Measurements on CuAlS2 (I-42d) find a band gap of 3.55 eV (as the free exciton's energy, at 10 or 77 K, by photoluminescence, on a single crystal). Within HSE, CuAlS2 (P-4m2) is found to have a calculated VBM–CBM gap of 2.8 eV.
rhombohedral AgCl3 (R-3m, no. 166) was studied in HSE, where its calculated VBM–CBM gap equals 2.2 eV.
Within HSE, monoclinic MoO2Br2 (Cc, no. 9) is found to have a calculated VBM–CBM gap of 2.1 eV.
BaGa2B2O7 (R32) (on the lattice of SrGa2B2O7) was studied in HSE, where its calculated VBM–CBM gap equals 6.0 eV.
cubic NiMnTaTi (F-43m, no. 216) (-0.5% biaxial strain in the (001) plane) was studied in HSE, where its calculated VBM–CBM gap equals 0.0 eV.
Within WC, SrBiBS4 (C2/m) is found to have a calculated VBM–CBM gap of 1.7 eV.
tetragonal Ag3PdLa4 (P4/mmm, no. 123) was studied in MS2, where its calculated VBM–CBM gap equals 0.0 eV.
Within r2SCAN+rVV10, monoclinic NiS6F2 (C2/m, no. 12) (remark: doubtful) is found to have a calculated VBM–CBM gap of 1.2 eV.
MgZnTe2 (P-4m2) (3 + 3 superlattice) was studied in HSE, where its calculated VBM–CBM gap equals 2.6 eV.
monoclinic Lu3YB4 (Cm, no. 8) was studied in GGA-PBEsol, where its calculated VBM–CBM gap equals 0.0 eV.
tetragonal PbTiO3 (P4mm) (+2% uniaxial strain along [100], other dimensions held) was studied in HSE, where its calculated VBM–CBM gap equals 3.1 eV.
When ThNCl (P4/nmm) is measured, the band gap is 3.79 eV (UV-vis diffuse reflectance). Within HSEsol, tetragonal ThNCl (P4/nmm, no. 129) is found to have a calculated VBM–CBM gap of 3.5 eV.
orthorhombic CsH2I (Pmmn, no. 59) was studied in PBEsol0, where its calculated VBM–CBM gap equals 6.1 eV.
Within LDA+U, monoclinic ZnPb3SeTe3 (Cm, no. 8) (remark: doubtful: the k-points may have missed a band edge, or a crossing of bands) is found to have a calculated VBM–CBM gap of 0.4 eV.
orthorhombic ordered In0.25Al0.75P0.25As0.75 (Pmm2, no. 25) (-1% uniaxial strain along [010]) was studied in r²SCAN, where its calculated VBM–CBM gap equals 1.5 eV.
Within HSE, orthorhombic Al5Mo3 (Fmm2, no. 42) is found to have a calculated VBM–CBM gap of 0.0 eV.
YScRhNi (F-43m) was studied in SCAN, where its calculated VBM–CBM gap equals 0.0 eV.
Within HSE, alpha-V2Zn2O7 is found to have a calculated VBM–CBM gap of 4.0 eV.
Zr4AgGa (I422) was studied in HSE12s, where its calculated VBM–CBM gap equals 0.0 eV.
tetragonal Ga4Sc3HfSb4 (I4mm, no. 107) was studied in HSE, where its calculated VBM–CBM gap equals 0.0 eV.
Within r2SCAN+rVV10, rhombohedral ordered Bi2Se0.5Te2.5 (R-3m, no. 166) (-0.8% uniaxial strain along [1-100]) is found to have a calculated VBM–CBM gap of 0.6 eV.
rhombohedral InYSSe (R3m, no. 160) was studied in r²SCAN, where its calculated VBM–CBM gap equals 1.3 eV.
Within DFT-LDA, orthorhombic ordered Al0.75Ga0.25P0.5As0.5 (Amm2, no. 38) (+1.6% uniaxial strain along [100]) is found to have a calculated VBM–CBM gap of 1.2 eV.
Within evGW@r2SCAN, monoclinic ordered Ba0.5Sr1.5ZnAsSb (Pm, no. 6) is found to have a calculated VBM–CBM gap of 1.1 eV.
Within HLE17, rhombohedral K3Rb3TeS2Se3 (R3, no. 146) (-1.5% uniaxial strain along [1-100]) is found to have a calculated VBM–CBM gap of 1.5 eV.
orthorhombic GaInAlCo4Ge (Pmm2, no. 25) was studied in HSE, where its calculated VBM–CBM gap equals 0.0 eV.
Within DFT-LDA, rhombohedral MgB2GeO6 (R-3, no. 148) is found to have a calculated VBM–CBM gap of 4.5 eV.
Within GGA-PBEsol, orthorhombic ordered Sr0.5Ca0.5ZrO3 (Pmc2_1, no. 26) is found to have a calculated VBM–CBM gap of 3.9 eV.
Within HISS+SOC, Ba2AuP (Fm-3m) (+1.5% biaxial strain in the (111) plane) is found to have a calculated VBM–CBM gap of 1.1 eV.
Ni5Au (P4/mmm) was studied in HSE12s (remark: doubtful: the cell isn't fully relaxed), where its calculated VBM–CBM gap equals 0.0 eV.
Within GGA-PBEsol, Zr2AuAg (Pmm2) (on the lattice of Zr2AuZn) is found to have a calculated VBM–CBM gap of 0.0 eV.
K2TlVSe4 (I-42m) (at 0.5 GPa) was studied in HSE, where its calculated VBM–CBM gap equals 2.2 eV.